Formula, Space group, Case, measured, Method, Theoretical bandgap energy [eV]
BeCd₂Te₃, #156, fixed BeZn₂Te₃ cell, -, evGW@r2SCAN, 2.55
As₃Ga₂In₂P, #156, external pressure of 2 GPa, -, HSE12s, 0.73
CdCu₂GeTe₄, #121, "ε_[001] = -1.6%, uniaxial", -, evGW@r2SCAN, 0.30
titanium(IV) selenide, #186, biaxially strained by -0.8% in the (0001) plane, "unstrained TiSe2 (1T, normal state (1x1x1), P-3m1): band gap = 0.08 eV (300 K, ARPES)", optB88-vdW, 0.00